Task: estimate the r²SCAN+rVV10 result for BaAl2O4 (P6322).
Answer: enthalpy of formation -3.36 eV per atom
Measurements on BaAl2O4 (P63) find a formation enthalpy of -2324 kJ/mol (298 K, Kubaschewski's thermochemical tables).

Q: What does DFT (r2SCAN) give for K2NaGaP2 (Ibam)?
A: The enthalpy of formation is -0.60 eV per atom.